DFT results

monoclinic ordered Ge₀.₇₅Si₀.₂₅O₂ (space group C2/m, no. 12), ε_[001] = +1%, uniaxial | DFT (r2SCAN) | CBM effective mass 0.31 mₑ
MgHgZnTe3 (space group Imm2) | DFT-PBEsol | CBM effective mass 0.07 mₑ
monoclinic Cd₂MgSeTe₂ (space group Cm, no. 8) | RPBE | mean atomic volume 34.4 Å3/atom
orthorhombic Al₂As₃Ga₃Sb₂ (space group Imm2, no. 44) | mBJ | CBM effective mass 0.09 mₑ
trigonal GeSn₂Te₃ (space group P-3m1, no. 164), (0001) in-plane biaxial strain of -1% | MS2 | half-trace of the in-plane stress tensor (compression negative) -0.776 GPa
monoclinic MoN₂Ti₃ (space group Pc, no. 7) | DFT-PBE | N(E) within ~0.4 eV of E_F 0.587 states/eV per atom | ΔE relative to the Imm2 configuration -12.55 meV atom⁻¹
monoclinic GeN₄Sn₂ (space group P2₁/m, no. 11), ε_[001] = -1.5%, uniaxial | DFT (r2SCAN) (remark: doubtful) | hole effective mass m_h* harmonically averaged over directions 7.030 mₑ
tetragonal sodium tetrathiostannate (space group P-42₁c, no. 114), ε_[110] = +2%, uniaxial | HSE06@PBE | computed E_g^dir 3.042 eV
CrB-type AlHf (space group Cmcm, no. 63) | DFT (r2SCAN) | mean atomic volume 18.7 Å3/atom
WSiO4 (space group I-4m2) | PET-OMat-S (machine-learned potential) | bulk modulus 46 GPa
MgCdO2 (space group P4/nmm) | rev-vdW-DF2 | CBM effective mass 0.22 mₑ
tetragonal BaCs₂I₆Pb (space group P4/mmm, no. 123) | PBE+D3 | hole effective mass m_h* harmonically averaged over directions 0.241 mₑ
cubic zirconium monosilicide (space group Pm-3m, no. 221) | DFT-PBEsol | mean atomic volume 17.7 Å3/atom [expt.: ZrSi (Cmcm): volume = 17.49 Å³/atom (diffraction)]
Heusler AlRu₂Ta | DFT-PBE | N(E) within ~0.2 eV of E_F 0.030 states/eV per atom | Hill shear modulus 137.1 GPa | VRH Young's modulus 346.2 GPa | C11 437.1 GPa | C12 146.6 GPa | C44 131.8 GPa
SiSn (space group P63/mmc) | DFT (LDA) | bulk modulus 72 GPa
rutile (titania), uniaxial strain ∥ [110]: +4.5%, transverse dimensions constant | GW (G0W0 from PBE) | computed band-gap energy 3.15 eV [expt.: unstrained TiO2 (rutile, P42/mnm): band gap = 3.1 eV (bulk)]
monoclinic AlB₃P₄ (space group C2/m, no. 12) | rVV10 | ρ_calc 2.242 g/cm³ | mean distance to the closest neighbouring atom 1.937 Å | lattice constant a 11.44 Å | unit-cell parameter b 6.624 Å | c lattice constant 7.428 Å | conventional-cell β 105.2 degrees
Li3Ga (space group Fm-3m) | DFT-PBE | lattice constant a 6.381 Å | ρ_calc 2.315 g/cm³ | mean distance to the closest neighbouring atom 2.763 Å
trigonal As₂HgO₆ (space group P-31m, no. 162), (0001) in-plane biaxial strain of +2.25% | r2SCAN+rVV10 (remark: without LO-TO splitting) | ω_max(Γ) 728 1/cm
GeSSe, isolated sheet, biaxial in-plane strain ε = +1.5% | DFT (LDA) (remark: doubtful) | E_vac − E_VBM 6.18 eV
wurtzite beryllium sulphide (space group P6₃mc, no. 186) | DFT-PBE | mean atomic volume 14.6 Å3/atom
I₄NbS₂Se₂Ta, isolated sheet, uniaxially strained in-plane by +1.5%, normal to a shortest lattice vector | DFT-PBE (remark: doubtful) | hole effective mass m_h* harmonically averaged over directions 1.466 mₑ
tetragonal LuMn₂Si₂ (space group I4/mmm, no. 139) | DFT (r2SCAN) | formation energy per atom -0.61 eV atom⁻¹
hexagonal CdNaP (space group P6₃mc, no. 186) | DFT-PBE | computed E_g^dir 0.181 eV